Q: What does MACE-MPA-0 (machine-learned potential) give for K3NaCl4 (Cmmm)?
A: The lowest zone-center optical phonon frequency (negative if imaginary) is 63.69 1/cm.

Q: What does PET-OMAD-S (machine-learned potential) give for Mo5NbTa2 (I4/mmm)?
A: The lowest zone-center optical phonon frequency (negative if imaginary) is 140.0 1/cm.

Q: What does DFT (PBEsol) give for bismite (bismuth oxide)?
A: The lowest zone-center optical phonon frequency (negative if imaginary) is 41.58 1/cm, the mean electronic dielectric constant ε∞ is 6.868 and the directionally averaged long-wavelength refractive index is 2.621.
When it is measured, the refractive index is 2.45 (monoclinic, at 589 nm, only one index listed).

Q: What does MACE-MPA-0 (machine-learned potential) give for AgZn3InTe5 (P1)?
A: The lowest zone-center optical phonon frequency (negative if imaginary) is 33.37 1/cm.

Q: What does DFT (r2SCAN) give for ordered In0.25Al0.75As0.25Sb0.75 (P3m1)?
A: The lowest zone-center optical phonon frequency (negative if imaginary) is 34.51 1/cm.

Q: What does r²SCAN+rVV10 give for S5Sn3Te (P31m)?
A: The lowest zone-center optical phonon frequency (negative if imaginary) is 66.61 1/cm.

Q: What does BEEF-vdW give for rhombohedral graphite (carbon) (R-3m) (+3.38% shear strain between [1-100] and [11-20])?
A: The lowest zone-center optical phonon frequency (negative if imaginary) is 859.1 1/cm.

Task: estimate the SG4 result for TiRh2In (Fm-3m).
Answer: lowest zone-center optical phonon frequency (negative if imaginary) 145.2 1/cm

Task: estimate the DFT (PBEsol) result for kesterite Cu2ZnSnSe4 (I-4) (-1% biaxial strain in the (001) plane).
Answer: lowest zone-center optical phonon frequency (negative if imaginary) 58.76 1/cm, lattice thermal conductivity (κxx + κyy + κzz)/3 at 300 K 7.690 W/m-K, lattice thermal conductivity perpendicular to the c axis at 300 K 7.662 W/m-K, κph ∥ c at 300 K 7.745 W/m-K and average κL at 300 K (isotopically pure) 7.806 W/m-K
Experiment gives Cu2ZnSnSe4 (I-4) a thermal conductivity of 3.75 W/(m K) (at slightly above 300 K, on a pressed powder). Experiment gives unstrained Cu2ZnSnSe4 (I-4) a thermal conductivity of 3.3 W/(m K) (300 K) and a thermal conductivity of 3.2 W/(m K).

Q: What does DFT (PBEsol) give for Ca2MgRu2 (Immm)?
A: The lowest zone-center optical phonon frequency (negative if imaginary) is 81.56 1/cm.

Q: What does PET-OMAD-S (machine-learned potential) give for B4Nb3 (Immm)?
A: The lowest zone-center optical phonon frequency (negative if imaginary) is 177.1 1/cm.

Task: estimate the DFT (PBEsol) result for Mg2Rh3In (Cmmm).
Answer: lowest zone-center optical phonon frequency (negative if imaginary) 79.41 1/cm

Task: estimate the PET-MAD-S 1.6 (machine-learned potential) result for GaAlBP3 (P3m1).
Answer: lowest zone-center optical phonon frequency (negative if imaginary) 91.66 1/cm, lattice thermal conductivity (κxx + κyy + κzz)/3 at 300 K 35.16 W/m-K, lattice thermal conductivity perpendicular to the c axis at 300 K 38.29 W/m-K, κph ∥ c at 300 K 28.89 W/m-K and average κL at 300 K (isotopically pure) 36.22 W/m-K

Task: estimate the DFT (r2SCAN) result for CLa2P3 (Imm2).
Answer: lowest zone-center optical phonon frequency (negative if imaginary) -282.4 1/cm

Task: estimate the rVV10 result for ordered SnCdS0.5TeSe0.5 (Pm) (on the lattice of Sn2Ge2STe2Se).
Answer: lowest zone-center optical phonon frequency (negative if imaginary) 23.42 1/cm

Task: estimate the PET-OMat-S (machine-learned potential) result for Fe2NiRu5 (I4/mmm).
Answer: lowest zone-center optical phonon frequency (negative if imaginary) 119.4 1/cm